Simulation summary

ordered AlAs0.375Sb0.625 (space group Pm), neutral Al vacancy (V_{Al}) (site 4 of 6), 64-atom cell
functional: PBEsol
computed widest DOS gap near the Fermi level E_F: 0.498 eV
computed energy of the lowest unoccupied state relative to the highest occupied state: 0.000 eV

CuNNa2 (space group P4/mmm)
functional: HSE06
remark: doubtful
computed energy gap: 0.32 eV

CaNi3Sr (space group P3m1)
functional: HSE06
mean density of states in a window of roughly ±0.2 eV centred on E_F: 0.369 states/eV per atom

AlB2PAs2 (space group Imm2), (100) surface, 7.0 Å film
functional: HSE12s
computed minimum direct band gap: 1.287 eV

AsHgSbSr2 (space group Cmc21), (100) slab, 9.2 Å film
functional: sX-LDA
computed minimum direct band gap: 1.304 eV

Ge2ScY2 (space group P4/mbm)
functional: PBEsol
mean density of states in a window of roughly ±0.2 eV centred on E_F: 0.769 states/eV per atom

Cs2H6Si (space group Fm-3m)
functional: HISS+SOC
computed energy gap: 3.85 eV

SrPdSi3 (space group I4mm), (100) surface, 4.3 Å film
functional: r2SCAN
surface energy per unit area: 0.94 J m-2

Rh2O3(II)-type Fe2O3 (space group Pbcn), (100) surface, 6.9 Å film
functional: r2SCAN
total magnetic moment per atom: 1.88 μB per atom

Ba2O3Zn (space group C2/c), Ge on the Zn site (Ge_{Zn}), 1 in 4
functional: HSE06
computed widest DOS gap near the Fermi level E_F: 3.216 eV
computed energy of the lowest unoccupied state relative to the highest occupied state: 3.216 eV

In3Al3N4P2 (space group P1), neutral N vacancy (next to 1 Al), 24-atom cell, from the pure elements
functional: HSE06
remark: doubtful: it includes the strain energy of another functional's geometry
formation energy: 2.53 eV

Pd4NiAl5 (space group P4/mmm)
functional: PBEsol
compression modulus: 172 GPa

B3Si (space group Imma), Fe on the B site (Fe_{B}) (site 2 of 4), 1 in 48
functional: HSEsol
remark: doubtful: the cell isn't fully relaxed
computed widest DOS gap near the Fermi level E_F: 1.289 eV
computed energy of the lowest unoccupied state relative to the highest occupied state: 1.289 eV
net spin magnetic moment per cell: 1 μB
maximum atom-resolved spin moment: 1.220 μB
experiment: undoped B3Si (Imma): band gap = 2.0 eV (diffuse reflectance)

In2Ni8P (space group P4/mmm), Se on the P site (Se_{P}), 1 in 4
functional: PBEsol
mean density of states in a window of roughly ±0.4 eV centred on E_F: 0.821 states/eV per atom

Au2GaLa2 (space group P4/mbm), (100) slab, 15.7 Å film
functional: r2SCAN
average nearest-neighbour interatomic distance: 2.899 Å
slab thickness between the outermost nuclei: 14.89 Å
minimum nearest-neighbour distance: 2.683 Å

CMo2NRuV (space group Imm2)
functional: SevenNet-l3i5 (machine-learned potential)
mixing energy relative to Mo3RuCN and V3RuCN in the Imm2 structure: 11.90 meV per atom

Nb2PtS8Ti (space group P3m1), neutral S self-interstitial (S_{i}), 36-atom cell
functional: r2SCAN
mean density of states in a window of roughly ±0.4 eV centred on E_F: 0.360 states/eV per atom

Mn4NbZr (space group F-43m), neutral Mn-on-Zr antisite (Mn_{Zr}), 24-atom cell, from the pure elements
functional: r2SCAN
formation energy: 1.11 eV

AsHf4Ir (space group P4/mcc), (101) slab, 8.4 Å film
functional: r2SCAN
surface energy per unit area: 1.87 J m-2

O2SnZn (space group Pm)
functional: HSE06
computed minimum direct band gap: 2.192 eV

Ge3Zr5 (space group Fmmm), neutral H at an interstitial site (H_{i}), 32-atom cell, Ge-rich
functional: LDA
remark: doubtful: it includes the strain energy of another functional's geometry
formation energy: -1.54 eV

Ir3Sc2Y (space group P4/mmm), (110) slab, 4.6 Å film
functional: PET-OMat-S (machine-learned potential)
surface energy per unit area: 1.44 J m-2

Pd3Se4Tl2 (space group Fmmm), (110) slab, 10.8 Å film
functional: r2SCAN
valence band maximum below the vacuum level: 4.99 eV

Hf2NbSi8Ti (space group Pm), Ta on the Hf site (Ta_{Hf}) (site 1 of 2), 1 in 4
functional: r2SCAN
lattice parameter a: 7.165 Å
lattice parameter b: 3.605 Å
c-axis length: 7.283 Å
average distance from the dopant site to its 10 nearest neighbors: 2.742 Å
relative change in mean atomic volume: -1.090 %

MgRhY (space group Pnma)
functional: HSE06
mean density of states in a window of roughly ±0.4 eV centred on E_F: 0.450 states/eV per atom

ordered In0.5Al0.5Sb (space group P-4m2), neutral In vacancy (V_{In}), 32-atom cell
functional: SOGGA11
computed energy of the lowest unoccupied state relative to the highest occupied state: 0.000 eV

TiTaAlN (space group P-6m2), (11-20) surface, 4.5 Å film
functional: HSE12s+SOC
remark: doubtful: it includes the strain energy of another functional's geometry
surface energy per unit area: 2.33 J m-2

YbH2O2Cl (space group P21/m), (010) surface, 5.3 Å film
functional: HSE06
remark: 4f levels left out
valence band maximum below the vacuum level: 8.30 eV

GePdPt (space group I-4m2)
functional: BLYP
mean density of states in a window of roughly ±0.4 eV centred on E_F: 0.319 states/eV per atom

tetragonal strontium molybdate, Zn on the Mo site (Zn_{Mo}), 1 in 8
functional: HSE06
computed energy of the lowest unoccupied state relative to the highest occupied state: 3.089 eV
net spin magnetic moment per cell: 4 μB
maximum atom-resolved spin moment: 0.836 μB

Mg5Rh4Ga2 (space group P-1), (001) surface, 14.9 Å film
functional: PBEsol
work function Φ: 4.44 eV

Co3OsV4 (space group Im-3m)
functional: r2SCAN
mean density of states in a window of roughly ±0.4 eV centred on E_F: 0.710 states/eV per atom
spin polarisation near the Fermi level: 65.13 %
Hill shear modulus: 93.16 GPa
Hill Young's modulus E_H: 246.5 GPa
highest Γ-point phonon frequency of the simulation cell: 309.4 cm⁻¹
maximum atom-resolved spin moment: 1.556 μB